Ru(10-11) slab with adsorbed cyclo[C(CH(CH3)2)CH2CH2C(CH3)CHCH] was studied in detailed balance with unit sticking on rev-vdW-DF2 (remark: this method missed its lab check on binding energies; some starts fell apart, so it may be short-lived), where its log10 of the desorption rate constant in s⁻¹ (200 °C) equals -13.0, its log10 of the desorption rate constant in s⁻¹ (300 °C) equals -7.4 and its log10 of the desorption rate constant in s⁻¹ (400 °C) equals -3.5.
One CH4 molecule in organosilicate glass (SiCOH) with CH3/Si = 2/3 (Si27C18O45H54 model) (closest guest–host pair H···H at 2.01 Å, in one cell's bottleneck centred 1.4 Å from the nearest atom of the glass without the guest) was studied in transition-state theory on r2SCAN+rVV10 (remark: not checked against measurements; the glass is a bond-switching model; what the saddle joins is unconfirmed; the barrier is only a lower bound for its path; one of the path's saddles is unconfirmed, so the barrier may be too low; a lower path may be missing; uncertain by an order of magnitude or more; a real film may be far more permeable), where its log10 of the permeability in mol/(m s Pa) (that cell's, dilute gas, 25 °C) equals -22.5, its log10 of the permeability in mol/(m s Pa) (that cell's, dilute gas, 200 °C) equals -19.6 and its log10 of the permeability in mol/(m s Pa) (that cell's, dilute gas, 400 °C) equals -18.0.
Within HSE06-D3(BJ)//r2SCAN+rVV10, the reaction O-H* + Ru(tmm)(CO)3 → O-Ru(CO)3(tmm·H)* (Ru(tmm)(CO)3 = tricarbonyl(trimethylenemethane)ruthenium) at a full inhibitor layer of butylphosphonic acid (bound by BuPO3H2 + OH* → PC4H10O3* + H2O; 3.3 per nm²) on amorphous HfO2 with 6.7 OH per 100 Å² of surface (simulation cell cross-section 1.19 nm²) (remark: not checked against measurements; a higher saddle may lie on the way; from a constrained structure, not a true saddle; one patch of a glass that a learned potential made) is found to have a transition-state energy (relative to the separated reactants) of 2.25 eV, an activation barrier (from the adsorbed state) of 2.86 eV and a shift of the transition-state energy by the inhibitor (inhibited less uninhibited surface, each at its best site) of 1.85 eV.
the [CrO4]²⁻ anion in water (tetrahedral geometry, singlet state) was studied in ωB97M-V/SMD//B3LYP-D4 with no outer waters, where its HOMO energy equals -9.388 eV, its LUMO energy (may be a diffuse state) equals 0.696 eV, its continuum solvation energy equals -964.3 kJ/mol and its dipole moment (about the center of mass) equals 0.00 D.
Within harmonic transition-state theory on optB88-vdW//rev-vdW-DF2, cyclo[CCH2CH2CHCHCHCH2CH]* → cyclo[CCH2CHCHCHCHCH2CH]* + H* on θ-CuAl2(001) with Al termination (remark: the same calculation in rev-vdW-DF2 missed its lab check on barriers) is found to have a log10 of the forward rate constant in s⁻¹ (200 °C) of 1.6, a log10 of the forward rate constant in s⁻¹ (300 °C) of 3.7, a log10 of the forward rate constant in s⁻¹ (400 °C) of 5.1 and a log10 of the backward rate constant in s⁻¹ (300 °C, per site at unit coverages) of 6.6.
Within r2SCAN, an O atom (bonded to 1 In and 2 Ga; 3.90 Å from the defect) at interstitial H (charge -1; as H on metal; nearest metals In at 1.7 Å, Zn at 2.8 Å, Ga at 3.6 Å and Ga at 3.8 Å) in a-InGaZnO4 at a low density of 4.75 g/cm³ (remark: such values missed their lab check; a learned potential made the glass; usually not the lowest form at this charge) is found to have a quadrupole coupling C_Q of ¹⁷O of 5.46 MHz and a field-gradient asymmetry η of 0.33.
LiIr (space group P-6m2, no. 187) was studied in PBEsol, where its lattice constant a equals 2.637 Å and its lattice constant c equals 4.363 Å. In the lab, LiIr (P-6m2) shows a = 2.65, c = 4.399 Å (hexagonal, isostructural to LiRh (P-6m2), powder XRD).
H/RuAl(110) with 12.0 H atoms nm⁻² adsorbed on the originally clean surface (1.00 nm^2 surface supercell) was studied in r2SCAN+rVV10 (remark: r2SCAN+rVV10's magnetism here may be an artefact), where its mean Bader charge before the modification (surface Al bonded to 1 H of the added atoms) equals 1.72 e, its mean Bader charge after the modification (surface Al bonded to 1 H of the added atoms) equals 2.08 e, its mean length of the intact back bonds to Ru before the modification (surface Al bonded to 1 H of the added atoms) equals 2.574 Å and its mean length of the intact back bonds to Ru after the modification (surface Al bonded to 1 H of the added atoms) equals 2.568 Å.